SiO2 (P3121): theory against experiment

Band gap. Calculations give 7.85 eV with HSE06+D4, 7.76 eV with HSEsol, 9.02 eV with GW (G0W0 from PBE), 6.28 eV with PBE+D3, 5.76 eV with LDA, 7.87 eV with HSE06, 7.87 eV with HSE06@PBE, 5.66 eV with PW91, 9.97 eV with GLLB-SC, 6.60 eV with r²SCAN, 5.72 eV with PBEsol, 6.60 eV with r2SCAN+rVV10, 5.71 eV with PBE and 6.67 eV with r2SCAN+D3(BJ)-ATM. Experiment gives 9.0 eV (quartz, approximate), 8.9 eV (hexagonal, direct) and 8.6 eV (XPS valence edge plus core-level electron energy loss onset).

Density. Calculations give 2.71 g/cm³ with r2SCAN+rVV10 and 2.699 g/cm³ with LDA. Experiment gives 2.65 g/cm³ (β-quartz (low-temperature form, trigonal), 293 K), 2.6 g/cm³ (quartz, 293 K) and 2.649 g/cm³ (low-temperature quartz).

Formation energy. Calculations give -3.055 eV/atom with r2SCAN+rVV10. In the lab it is -910.9 kJ/mol, or -3.147 eV/atom (formation enthalpy, 298 K, Kubaschewski thermochemical tables), -910.6 kJ/mol, or -3.146 eV/atom (formation enthalpy, 298.15 K, CODATA key value) and -911 kJ/mol, or -3.15 eV/atom (formation enthalpy, α-quartz, 298 K).